Simulation summary

formula	symmetry	measured	functional	result
AlB2-type LuB2	-	-	PBEsol	compression modulus 188 GPa
defect chalcopyrite CdGa2S4	I-4	electron mass = 0.21 m_e (single crystal, along c, 10 K, analysis of measured exciton spectra)	PBEsol	conduction-band effective mass 0.21 mₑ
Li2O	Fm-3m	volume = 8.19 Å³/atom (diffraction)	PBEsol	cell volume per atom 8.0 Å^3/atom
rock-salt ZnO	No. 225	ZnO (P63mc): volume = 11.90 Å³/atom (298 K, diffraction)	PBEsol	cell volume per atom 9.7 Å^3/atom